First-principles data

1. wurtzite GaP in P63mc, No. 186, (10-10) facet, 6.6 Å thick layer: PBEsol+SOC electron affinity 3.88 eV [experiment: GaP (F-43m): electron affinity 4 eV (300 K)]
2. Hf2Pd, film with its surfaces parallel to the (100) planes, approx. thickness 8 Å, Hg instead of the outermost Pd: GGA-PBEsol density of states within about 0.2 eV of the Fermi level 1.044 states/eV per atom
3. orthorhombic ordered In0.5Al0.5N in Pmc21, No. 26, Cd_In, +0.8% biaxial strain in the (001) plane (indexed on the ordered cell), 1 in 8: HSE06+D3(BJ) calculated widest gap near the Fermi level 1.450 eV, calculated gap between filled and empty levels 0.575 eV, net spin moment of the cell 0.999 μB, largest spin moment on one atom 0.283 μB [experiment: In0.5Al0.5N (alloy, wurtzite, P63mc): optical gap 2.56 eV (film, sputtered on sapphire, degenerate n-type 10^20-10^21 cm-3, Burstein-Moss shifted)]
4. hexagonal Hg3AsSe3SI in P63mc, No. 186, nanosheet, 3-layer stack: HSE06@PBE calculated smallest direct gap 1.576 eV
5. ZnGeBr6 in R3: DFT-LDA mean electron effective mass 0.45 electron masses
6. Ti2CGe MAX phase, neutral V_Ge, pure-element reservoirs, 32-atom supercell: GGA-PBEsol (remark: doubtful) formation energy 2.61 eV
7. trigonal ordered In0.5Al0.5Sb0.5As0.5 in P3m1, No. 156, neutral V_In (next to 4 Sb), 36 atoms per supercell: GGA-PBEsol calculated gap between filled and empty levels 0.000 eV
8. cubic In in Fm-3m, No. 225: DFT-LDA density of states within about 0.4 eV of the Fermi level 0.460 states/eV per atom
9. rhombohedral ordered InSe0.5S0.5 in R3m, No. 160, nanosheet, 1-layer-thick film: DFT-LDA (remark: doubtful) ionization potential 6.49 eV
10. orthorhombic PtPdNi2 in Pmmm, No. 47, (110) facet, 4.3 Å thick layer: DFT-LDA density of states within about 0.2 eV of the Fermi level 2.010 states/eV per atom, spin polarisation near the Fermi level -64.51 %, largest spin moment on one atom 0.796 μB
11. cubic Nb6BiSb in Pm-3, No. 200: rSCAN density of states within about 0.4 eV of the Fermi level 0.608 states/eV per atom, energy of mixing from Nb3Sb and Nb3Bi in the Pm-3n structure 2.494 meV/atom
12. hexagonal diamond Si, (11-20) facet, slab thickness 7.7 Å, H-passivated: HSE06@PBE electron affinity 2.96 eV
13. MgZn2Te3 in P3m1, (11-20) surface, 8.7 Å film: GGA-PBE ionization potential 5.39 eV
14. Pb2SSe in R-3m, (11-20) surface, 8.5 Å film: GGA-PBEsol electron affinity 3.54 eV
15. Pd in Fm-3m, neutral C interstitial, 27-atom cell, from the pure elements: GGA-PBE formation energy 0.54 eV
16. monoclinic Ca4Se3SO12 in Pm, No. 6: MACE-MPA-0 (machine-learned potential) transverse speed of sound in a polycrystal 2.847 km/s, elastic Debye temperature 385.8 K
17. tetragonal KFe2As2 in I4/mmm, No. 139: GGA-PBEsol density of states within about 0.2 eV of the Fermi level 0.824 states/eV per atom, spin polarisation near the Fermi level -64.01 %, largest spin moment on one atom 0.859 μB
18. InGa2B2P5 in I-4m2: LAK (remark: doubtful: it includes the strain energy of another functional's geometry) formation energy -0.19 eV per atom
19. Mg2PtSi in P63/mmc: DFT-LDA volume 16.4 Å³ per atom [experiment: volume 16.73 Å³/atom (diffraction)]
20. tetragonal ordered Hg0.5Zn0.5Te in P-4m2, No. 115: GGA-PBE lattice constant a 4.513 Å, lattice constant c 6.444 Å, density 6.593 g/cm³, mean distance to the nearest neighbour 2.734 Å, mean distance from Zn to its 4 nearest neighbours 2.693 Å
21. YGa2N3 in Cmc21: GGA-PBEsol volume 13.1 Å³ per atom
22. tetragonal ordered InAs0.2Sb0.8 in I-4m2, No. 119: GGA-PBE elastic constant C44 25.88 GPa, Poisson's ratio (Hill average) 0.279, Vickers hardness (empirical estimate) 3.010 GPa, longitudinal speed of sound in a polycrystal 3.480 km/s, transverse speed of sound in a polycrystal 1.926 km/s, elastic Debye temperature 195.1 K
23. hexagonal Re2N in P63/mmc, No. 194, (10-10) facet, 9.8 Å thick layer: PET-OMat-S (machine-learned potential) surface energy 2.67 J/m²
24. NbSnTe4 in P2/m, Bi substituting for Sn, 1 in 4: PBE+D3(BJ) substitution energy 0.30 eV